With PET-MAD-S 1.6 (machine-learned potential), we obtain for Ta2Al3 (Cmcm, No. 63) a volume of 16.1 A^3/atom.
With LDA, we obtain for AgGaSe2 (R-3m, No. 166) a volume of 23.0 A^3/atom. As measured, AgGaSe2 (I-42d) has a volume of 24.42 Å³/atom (diffraction).
Calculations on NiZnC4N4 (P42/mcm, No. 132) (6 GPa) with HSE06 yield a volume of 15.2 A^3/atom.
With r²SCAN, we obtain for Hf3ZrNi4Ga2Sb2 (C2) (-2.4% uniaxial strain along [001]) a volume of 17.5 A^3/atom.
With r²SCAN, we obtain for CaMnF6 (C2/m, No. 12) a volume of 15.0 A^3/atom.
Calculations on RbPuCO5 (P63/mmc, No. 194) with LDA+U (remark: doubtful: it relaxed to a cell whose proportions differ from the given one's by over 8%) yield a volume of 13.8 A^3/atom.
Calculations on TiTaCo3Cu (R3m) with r2SCAN+rVV10 yield a volume of 12.3 A^3/atom.
Calculations on WRuCu (I4mm) with PET-OMat-S (machine-learned potential) yield a volume of 14.0 A^3/atom.
With r²SCAN, we obtain for Sc3IrRhSn (I4/mmm, No. 139) a volume of 18.8 A^3/atom.
With optPBE-vdW, we obtain for Lu2ZnGe2 (Immm, No. 71) a volume of 20.5 A^3/atom.
Calculations on InGaAl4Sb2As4 (C2/m, No. 12) with PBEsol yield a volume of 20.8 A^3/atom.
Calculations on SrCu2SiS4 (P-42c) with PBEsol yield a volume of 20.6 A^3/atom.
With PBEsol, we obtain for Au6InSn2 (C2/m, No. 12) a volume of 19.6 A^3/atom.
Calculations on Sr2LaTaO6 (C2/m, No. 12) with MACE-MPA-0 (machine-learned potential) yield a volume of 15.6 A^3/atom.
With rVV10, we obtain for C6H8Al2O4 (P-1, No. 2) (4.5 GPa) a volume of 8.4 A^3/atom.
Calculations on inverse spinel Mg2TiO4 (Imma, No. 74) ((010) biaxial strain, ε = -3%) with MACE-MPA-0 (machine-learned potential) yield a volume of 10.6 A^3/atom.